Sr6Mn2Mo3O18 in P1 / PBE+U / a: 5.603 angstrom / unit cell dimension b: 5.640 angstrom / lattice parameter c: 13.99 angstrom
monoclinic KO3Cl in P2_1/m / DFT-PBEsol / heat of formation: -0.85 eV/atom; vs experiment: formation enthalpy = -397.7 kJ/mol (298.15 K, National Bureau of Standards evaluation of thermochemical measurements)
SbBN2 in P-3m1 / rev-vdW-DF2 / a: 2.861 angstrom / lattice parameter c: 15.85 angstrom / density ρ: 4.746 g/cm^3 / ⟨dNN⟩: 1.843 angstrom / shortest B–X distance (X in the first shell): 1.652 angstrom / longest center-to-vertex distance in the B coordination polyhedron: 1.652 angstrom
CdI2-type MgBr2, -1% biaxial strain in the (0001) plane / PET-OMat-S+D3(BJ) (machine-learned potential) / V/N: 25.9 Å^3/atom
ordered Hf0.5Zr0.5SnTe4, two-dimensional (2D) nanosheet, -0.75% biaxial strain in its plane / DFT-r2SCAN / ⟨dNN⟩: 2.897 angstrom / distance between the outermost atomic planes: 3.643 angstrom / shortest Hf–X distance (X in the first shell): 2.850 angstrom / longest center-to-vertex distance in the Hf coordination polyhedron: 2.937 angstrom
C in Fd-3m, -3% biaxial strain in the (001) plane, other dimensions held / DFT-PBEsol / conduction-band effective mass: 0.39 mₑ; vs experiment: unstrained C (diamond, Fd-3m): electron mass = 0.386 m_e (single crystal, conductivity, time-resolved cyclotron resonance)
BaSrSnTiO6 in Pmmm, +1.5% uniaxial strain along [001], other dimensions held / DFT-PBEsol (remark: doubtful) / directional harmonic mean hole mass ⟨1/mh*⟩⁻¹: 1.084 mₑ
CdF2, two-dimensional (2D) nanosheet / HSEsol / EA: 4.57 eV
h-BN in P6_3/mmc, +2% biaxial strain in the (0001) plane, other dimensions held / DFT-PBEsol / computed energy gap: 3.27 eV; vs experiment: unstrained BN (hexagonal, P63/mmc): band gap = 6.5 eV (approximate value)
Ba3Ti2ZrO9 in Cmmm, -2.4% biaxial strain in the (001) plane / DFT-r2SCAN (remark: doubtful) / directional harmonic mean hole mass ⟨1/mh*⟩⁻¹: 1.230 mₑ
Cs2CdSeSO6 in R3m / DFT-PBEsol / V/N: 17.9 Å^3/atom
TiSnSi2O8 in Immm / DFT-PBEsol / low-frequency dielectric constant: 21.3
ordered W0.5Mo0.5 in Cmmm, -1.6% uniaxial strain along [001] / PET-OMat-S (machine-learned potential) / strain energy Es: 4.295 meV per atom / tension-positive uniaxial stress: -5.348 GPa
Ga2AlBP4 in Pm / HSE06@PBE / computed smallest direct gap: 1.526 eV
InAgO in P4/mmm / DFT-PBEsol (remark: without LO-TO splitting) / top zone-centre optical mode: 364 1/cm
rock-salt NiO, +2.4% biaxial strain in the (001) plane, other dimensions held / LDA (VWN) (remark: not the ground state) / computed energy gap: 0.00 eV; vs experiment: unstrained NiO (NaCl type, Fm-3m): band gap = 4.0 eV
Hf5NbN6 in C2/m, +0.75% biaxial strain in the (001) plane / PET-OMat-S (machine-learned potential) / strain energy Es: 1.686 meV per atom / mean biaxial stress (tension positive): 3.122 GPa
Au2SrSnO4 in P-3m1, +2.4% biaxial strain in the (10-10) plane / DFT (LDA) / lattice parameter c: 12.48 angstrom / density ρ: 8.272 g/cm^3 / ⟨dNN⟩: 2.049 angstrom / shortest Sr–X distance (X in the first shell): 2.418 angstrom / longest center-to-vertex distance in the Sr coordination polyhedron: 2.424 angstrom / lattice strain perpendicular to the (10-10) planes: -3.587 %
Ru2CoNi in R-3m, -2.4% biaxial strain in the (11-20) plane / MACE-MPA-0 (machine-learned potential) / V/N: 12.2 Å^3/atom
GaN / PBE+D3 (remark: without LO-TO splitting) / top zone-centre optical mode: 665 1/cm; vs experiment: highest zone-centre phonon = 692 cm⁻¹ (300 K, inelastic x-ray scattering)
ordered AlAs0.75Sb0.25 in Pmm2, -1.6% biaxial strain in the (100) plane / DFT-PBE / V/N: 24.5 Å^3/atom
ordered W0.75Mo0.25O3 in I4mm / RPBE / V/N: 15.0 Å^3/atom
Li2NiZrO4 in C2/m / MACE-MPA-0 (machine-learned potential) (remark: without LO-TO splitting) / top zone-centre optical mode: 551 1/cm
ordered CdS0.5Se0.5 in R3m, -3% biaxial strain in the (0001) plane, other dimensions held / DFT-PBEsol / computed energy gap: 0.64 eV
tetragonal BiOCl, -1% uniaxial strain along [001] / PBE+D3(BJ) / a: 3.915 angstrom / lattice parameter c: 7.255 angstrom / density ρ: 7.779 g/cm^3 / ⟨dNN⟩: 2.576 angstrom / shortest O–X distance (X in the first shell): 2.332 angstrom / longest center-to-vertex distance in the O coordination polyhedron: 2.332 angstrom; vs experiment: unstrained BiOCl (P4/nmm): a = 3.885, c = 7.349 Å (293 K, diffraction), density = 7.72 g/cm³ (288 K)
Gd2Cr3Co14 in R-3m / PBE+U / largest local spin magnetic moment μ_spin: 6.990 μ_B
GeSi3 in Cmcm, +4.5% uniaxial strain along [001] / DFT-PBEsol / strain energy Es: 18.23 meV per atom / tension-positive uniaxial stress: 6.048 GPa
HfZrN in Cmmm, -2.4% biaxial strain in the (100) plane / DFT-PBEsol / a: 7.572 angstrom / unit cell dimension b: 7.430 angstrom / lattice parameter c: 3.169 angstrom / density ρ: 10.57 g/cm^3 / ⟨dNN⟩: 2.203 angstrom / shortest N–X distance (X in the first shell): 2.194 angstrom
chalcopyrite AgAlSe2, -3% biaxial strain in the (110) plane / PET-MAD-S 1.6 (machine-learned potential) / lowest ω_opt(Γ) (< 0 if imaginary): 20.35 1/cm
HfPtSe2Te2, sheet, +1.5% biaxial strain in its plane / HSE06@PBE / computed smallest direct gap: 1.246 eV
TlGaSeTe in Cm / rev-vdW-DF2 / density ρ: 7.052 g/cm^3 / ⟨dNN⟩: 2.614 angstrom / a: 11.97 angstrom / unit cell dimension b: 4.108 angstrom / lattice parameter c: 4.909 angstrom / conventional unit cell angle β: 110.3 °
Ba3Pb2SnO9 in Cmmm, at 10 GPa / DFT (LDA) (remark: doubtful) / mean density of states in a window of roughly ±0.4 eV centred on EF: 0.045 states/eV per atom